Computed values

GGA-PBEsol gives dipotassium oxide in #62 an electron effective mass of 0.37 m_e.
PBEsol+DMFT gives Au4MnHf in #12 a largest lasting moment of a d shell in the paramagnet of 3.931 μB and a largest instantaneous moment of a d shell of 4.013 μB.
PBEsol+SOC gives VHf4S6Se4 in #156 a magnetic moment of 0.07 μB/atom.
r2SCAN meta-GGA gives chalcopyrite zinc silicon arsenide a static dielectric constant of 12.6.
HSE06+BSE predicts that CS2 in Cmce has a binding energy of the lowest direct exciton of 2.968 eV and an energy of the lowest bright exciton of 3.384 eV.
HSE06 hybrid DFT gives KAgO2 in C2/c a density of 3.697 g/cm³, a mean distance to the nearest neighbour of 2.168 Å, a lattice constant a of 6.811 Å, a lattice constant b of 8.656 Å, a lattice constant c of 5.788 Å and a β of the conventional cell of 109.6 °.
GGA-PBEsol gives HgCd2SeTe2 in #8 a lowest optical phonon at the zone centre (negative if imaginary) of 26.82 cm⁻¹, a mean lattice thermal conductivity at 300 K of 1.845 W/(m K) and a mean lattice thermal conductivity at 300 K with a single isotope of each element of 1.853 W/(m K).
r2SCAN meta-GGA gives BiAuOTe in #67 (at 4.5 GPa) (remark: without LO-TO splitting) a highest zone-center phonon of 391 cm-1.
rVV10 gives LaY3TeSe3At4 in Cm a hole mass (harmonic mean over directions) of 0.453 m_e.
r2SCAN meta-GGA predicts that PbOsTaLi in #216 has a computed smallest direct gap of 1.680 eV.
HSEsol+SOC gives Zn4MoTi in #123 a volume of 14.3 Å³/atom.
GGA-PBEsol gives AuTa in #65 a density of states within about 0.4 eV of the Fermi level of 0.753 states/eV per atom.
GGA-PBEsol predicts that RbK2Nb3O9 in P3m1 has a bulk modulus of 123 GPa.
MACE-MPA-0 (machine-learned potential) gives GaVTa in #74 (+1% biaxial strain in the (100) plane) an energy relative to the unstrained cell of 2.985 meV/atom and a mean in-plane stress, positive in tension of 3.063 GPa.
optPBE-vdW gives BiSc2NaO6 in #146 (at 8 GPa) a lowest optical phonon at the zone centre (negative if imaginary) of 156.1 cm⁻¹.
r2SCAN meta-GGA gives GaAl3BAs5 in R3m a lowest optical phonon at the zone centre (negative if imaginary) of 52.03 cm⁻¹.
r2SCAN meta-GGA predicts that VRbI3 in #194 (on the lattice of CsVI3) (remark: without LO-TO splitting) has a highest zone-center phonon of 223 cm-1.
PBEsol+DMFT gives TiPtSi in F-43m (at 6 GPa) a largest lasting moment of a d shell in the paramagnet of 0.000 μB and a largest instantaneous moment of a d shell of 1.576 μB.
MS1 predicts that Al2PSb in #160 (-3% biaxial strain in the (10-10) plane) has an energy relative to the unstrained cell of 21.05 meV/atom and a mean in-plane stress, positive in tension of -4.618 GPa.
GGA-PBEsol predicts that AuLuGe in #186 (+1% uniaxial strain along [1-100]) has a volume of 19.5 Å³/atom. Measurements on unstrained AuLuGe (P63mc) find a volume of 19.68 Å³/atom (diffraction).
GGA-PBEsol predicts that AlLa7 in #225 has a density of states within about 0.2 eV of the Fermi level of 1.224 states/eV per atom.
optPBE-vdW gives LaScIn2O6 in R-3 (on the lattice of LaAlIn2O6) (remark: without LO-TO splitting) a highest zone-center phonon of 642 cm-1.
GGA-PBEsol gives AlW2MoN4 in #156 an elastic constant C33 of 615.3 GPa, an elastic constant C44 of 46.78 GPa, a Poisson's ratio (Hill average) of 0.366, a longitudinal speed of sound in a polycrystal of 6.145 km/s, a transverse speed of sound in a polycrystal of 2.826 km/s and an elastic Debye temperature of 422.5 K.
r2SCAN meta-GGA gives PbHg2ZnTe4 in P-4m2 a formation energy of -0.27 eV/atom.